Formula, Symmetry, Case, Theory, Result, experimental value
M'-LuTaO4, P2/c, -1.5% biaxial strain in the (010) plane, r²SCAN, volume 11.8 Å³ per atom, unstrained LuTaO4 (P2/c): volume 11.92 Å³/atom (diffraction)
Mn2MgC, #160, -, WC, density of states within about 0.2 eV of the Fermi level 0.528 states/eV per atom; mean Fermi velocity 2.144 10⁵ m/s; spin polarisation near the Fermi level -14.39 %; largest spin moment on one atom 2.186 μB, -
NbSnPb2O6, #123, -, MACE-MPA-0 (machine-learned potential), formation energy -1.80 eV per atom, -
C3H5Cl5NNb, #33, -, PET-MAD-S 1.6+D3(BJ) (machine-learned potential), volume 17.4 Å³ per atom, "volume 18.20 Å³/atom (293 K, diffraction)"